DFT results

At the r²SCAN+D3(BJ) level, tetragonal CaTaIr2Al (No. 119) shows a density of states within about 0.2 eV of the Fermi energy of 0.603 states/eV per atom, a direction-averaged ω_p of 3.696 eV, a free-carrier plasma energy in the ab plane of 3.563 eV, a c-axis Drude plasma frequency of 3.949 eV, a ρ × λ (directional average) of 14.19 10⁻¹⁶ Ω m² and a ρλ perpendicular to the c-axis of 15.13 10⁻¹⁶ Ω m². At the HSE06+D3(BJ) level, monoclinic ordered Zr0.5Ti0.5Te2 (No. 12) (under 2 GPa pressure) shows a calculated bandgap of 0.00 eV. At the PBEsol level, triclinic ordered SrSi1.5Ge0.5O5 (No. 2) shows an average electron effective mass of 0.49 m_e. At the LDA level, tetragonal MnFeAgAl3 (No. 139) (remark: doubtful: it includes the strain energy of another functional's geometry) shows a Fe2AgAl3–Mn2AgAl3 mixing energy (P4/mmm endmembers as reference) of 10.42 meV atom⁻¹. According to r²SCAN, cubic Ga4As3Bi (No. 215) has a lowest zone-centre optic mode frequency (negative when imaginary) of 59.57 cm^-1. According to r²SCAN+D3(BJ), monoclinic Ag2N2C2SO (No. 6) has a maximum zone-centre vibrational frequency of the computational cell of 2250 cm^-1. At the DD-r²SCANH level, monoclinic Rb2NaRhI2Br4 (No. 12) shows a calculated bandgap of 3.73 eV. At the rVV10 level, 2H-niobium diselenide (+1.5% shear deformation between [1-100] and [0001]) (remark: without LO-TO splitting) shows a top zone-centre optical mode of 281 cm^-1. According to optPBE-vdW, LiTiRuSb (F-43m) has a K_0 of 135 GPa. At the PBEsol level, MgRuO4F (C2/m) (remark: doubtful) shows an a-axis lattice constant of 8.386 Å. According to LDA, monoclinic VIr (No. 11) (remark: doubtful) has a cell volume per atom of 13.3 Å3/atom. Experimentally, VIr (P4/mmm) has a volume of 13.79 Å³/atom (diffraction). According to MACE-MPA-0 (machine-learned potential), La2CoRh2Ni (C2/m) has a K_0 of 110 GPa. According to HSE06, AgCu2PS4 (Pmn21) has an a-axis lattice constant of 7.694 Å, a lattice constant b of 6.323 Å, a cell length c of 6.213 Å, a calculated density of 4.331 g cm⁻³, an average nearest-neighbor distance of 2.185 Å and an average distance from P to its 4 nearest neighbors of 2.064 Å. When it is measured, a = 7.632, b = 6.292, c = 6.176 Å (single crystal, 293 K, single-crystal X-ray diffraction, on the paper's own axes). According to r²SCAN, rhombohedral InPbTe (No. 166) (remark: doubtful: it includes the strain energy of another functional's geometry) has a formation energy of -0.20 eV/atom. According to PBEsol, trigonal ordered Mg0.125Zn0.875S0.125Se0.875 (No. 156) has an average electron effective mass of 0.11 m_e. At the AM05 level, cubic IrRhZnSi (No. 216) shows a cell volume per atom of 12.8 Å3/atom.